DFT results

| Formula | Space group | System | Functional | Remark | Result | measured |
|---|---|---|---|---|---|---|
| RbMnVBr<sub>6</sub> | P312 | - | HSE | - | maximum spin magnetic moment on a single atom 4.558 μB | - |
| H6Cu3ZnO6Cl2 | P-3m1 | neutral O vacancy, 36-atom cell | B3LYP | doubtful | theoretical width of the largest electronic gap close to E<sub>F</sub> 2.218 eV | - |
| LaAuCu4 | F-43m | Pt substituting for Au, 1 in 4 | r²SCAN | - | a-axis lattice constant 7.219 angstrom; ⟨d<sub>NN</sub>⟩ (dopant site, 16-fold coordination) 3.008 angstrom; relative change in volume per atom -0.809 % | - |
| Li<sub>2</sub>BaCaP<sub>2</sub> | P-3m1 | - | r²SCAN | - | a-axis lattice constant 4.421 angstrom; unit-cell edge length c 7.825 angstrom | - |
| α-MoB<sub>2</sub> | - | substitutional zinc impurity at the molybdenum site (ZnMo), substituted fraction x = 1/8 | PBEsol+D3(BJ) | - | density of states N(E) averaged over approximately E<sub>F</sub> ± 0.4 eV 0.411 states/eV per atom | - |
| Ti<sub>2</sub>NiSi<sub>2</sub> | P4/mbm | - | MACE-MPA-0 (machine-learned potential) | - | Hill shear modulus 87.75 GPa; aggregate Young's modulus Y (VRH) 223.9 GPa; elastic modulus C<sub>11</sub> 253.1 GPa; elastic modulus C<sub>12</sub> 105.9 GPa; elastic modulus C<sub>13</sub> 133.9 GPa; elastic modulus C<sub>33</sub> 247.3 GPa | - |
| Sc<sub>4</sub>Cu<sub>4</sub>Al<sub>4</sub>InSn<sub>3</sub> | Immm | - | r²SCAN | - | density 5.915 g/cm^3; average distance from each atom to its closest neighbor 2.897 angstrom; a-axis lattice constant 8.220 angstrom; cell parameter along the b axis 8.298 angstrom; unit-cell edge length c 8.339 angstrom; mean separation ⟨d⟩ between tin and its 12 closest neighbors 2.933 angstrom | - |
| TiIrGe(010) slab | Pnma | film thickness 3.9 Å | GGA-PBEsol | - | surface energy σ 1.9 J/m² | - |
| SrSc<sub>2</sub>S<sub>3</sub>O | Cmc2<sub>1</sub> | - | rMS-RPBEl | doubtful: it includes the strain energy of another functional's geometry | mixing energy relative to SrSc<sub>2</sub>O<sub>4</sub> and SrSc<sub>2</sub>S<sub>4</sub> in the Cmcm structure 72.06 meV per atom | - |
| BaMg<sub>2</sub>PtAu | I4mm | neutral platinum-on-gold antisite (PtAu), 25 atoms per supercell | rev-vdW-DF2 | - | density of states N(E) averaged over approximately E<sub>F</sub> ± 0.4 eV 0.401 states/eV per atom | - |
| SrMgPdGe2 | I-4m2 | (100) surface, 6.4 Å film | r²SCAN | - | average distance from each atom to its closest neighbor 2.662 angstrom; film thickness (nucleus to nucleus) 4.841 angstrom; separation of the closest pair of atoms 2.439 angstrom | - |
| Pd<sub>4</sub>AlGaS<sub>6</sub> | P1 | - | r2SCAN-L | doubtful: it includes the strain energy of another functional's geometry | formation energy -0.6 eV/atom | - |
| CaZrIr<sub>2</sub>(110) slab | P4/mmm | film thickness 9.1 Å | r²SCAN | - | WF 3.8 eV | - |
| Mn<sub>3</sub>Ni | I4/mmm | substitutional magnesium impurity at the manganese site (MgMn) (site 1 of 2), substituted fraction x = 1/24 | PBEsol+DMFT | - | largest persistent d-electron local moment in the paramagnet 1.556 μB; max. d-shell μ<sub>inst</sub> 2.516 μB | - |
| Sc<sub>8</sub>Se | P-62m | neutral native scandium interstitial (Sc<sub>i</sub>), 27 atoms per supercell | HSE | - | density of states N(E) averaged over approximately E<sub>F</sub> ± 0.4 eV 0.789 states/eV per atom | - |
| Sc<sub>4</sub>Cu<sub>3</sub>AuGa<sub>4</sub> | Pm | - | r²SCAN | - | theoretical electronic band gap 0.0 eV | - |
| CoAuCuSn<sub>3</sub> | P-3m1 | substitutional palladium impurity at the copper site (PdCu), substituted fraction x = 1/6 | r2SCAN-L | - | density of states N(E) averaged over approximately E<sub>F</sub> ± 0.4 eV 0.526 states/eV per atom | - |
| ReCr2O6 | P42/mnm | (100) surface, 4.5 Å film | r²SCAN | - | total magnetic moment per atom 0.8 μ_B/atom | - |
| Y<sub>2</sub>AuZn | P4/mmm | substitutional palladium impurity at the gold site (PdAu), substituted fraction x = 1/8 | rev-vdW-DF2 | - | density of states N(E) averaged over approximately E<sub>F</sub> ± 0.4 eV 0.727 states/eV per atom | - |
| SrPd<sub>2</sub>Al | R-3m | substitutional barium impurity at the strontium site (BaSr), substituted fraction x = 1/8 | HSE | - | density of states N(E) averaged over approximately E<sub>F</sub> ± 0.4 eV 0.377 states/eV per atom | - |
| MgRu<sub>2</sub>Sn<sub>2</sub>(100) slab | P4/mbm | film thickness 7.4 Å | r²SCAN | - | theoretical electronic band gap 0.0 eV | - |
| Mo<sub>2</sub>CSi(11-20) slab | P-6m2 | film thickness 4.4 Å | r2SCAN+SOC | - | density of states N(E) averaged over approximately E<sub>F</sub> ± 0.2 eV 0.666 states/eV per atom | - |
| ScAgGa | P63/mmc | Hf substituting for Sc, 1 in 12 | r²SCAN | - | ΔE<sub>sub</sub> 0.7 eV | - |
| Pd<sub>2</sub>In(110) slab | C2/m | film thickness 7.4 Å | r²SCAN | - | theoretical electronic band gap 0.0 eV | - |
| LaYAgZn | P4mm | (110) surface, 10.2 Å film | HISS+SOC | - | theoretical electronic band gap 0.0 eV | - |
| YNi<sub>6</sub>Ge<sub>6</sub>(10-11) slab | P6/mmm | film thickness 11.5 Å | r²SCAN | - | density of states N(E) averaged over approximately E<sub>F</sub> ± 0.2 eV 0.615 states/eV per atom | - |
| Fe<sub>2</sub>Ir<sub>3</sub>Zn(101) slab | P4/mmm | film thickness 7.8 Å | GGA-PBEsol | - | WF 4.6 eV | - |
| Cd<sub>3</sub>Hg<sub>2</sub>Se<sub>5</sub>(11-20) slab | R3m | film thickness 4.3 Å | GGA-PBEsol | - | theoretical electronic band gap 1.5 eV | - |
| TaWN<sub>2</sub> | P3m1 | - | GGA-PBEsol | - | volume 12 A^3/atom | - |
| HgTe | F-43m | Ge substituting for Hg, 1 in 16 | ωB97X | - | theoretical width of the largest electronic gap close to E<sub>F</sub> 4.245 eV; theoretical HOMO-LUMO energy gap ΔE<sub>HL</sub> 4.245 eV | undoped HgTe (F-43m): band gap 0 eV (a semimetal, at an unstated temperature) |
| CaScTiPt<sub>2</sub> | I-4m2 | substitutional niobium impurity at the scandium site (NbSc), substituted fraction x = 1/5 | r2SCAN+SOC | - | density of states N(E) averaged over approximately E<sub>F</sub> ± 0.4 eV 0.662 states/eV per atom | - |
| Ta<sub>2</sub>AlC(11-20) slab | R3m | film thickness 6.1 Å | GGA-PBEsol | - | surface energy σ 3.1 J/m² | - |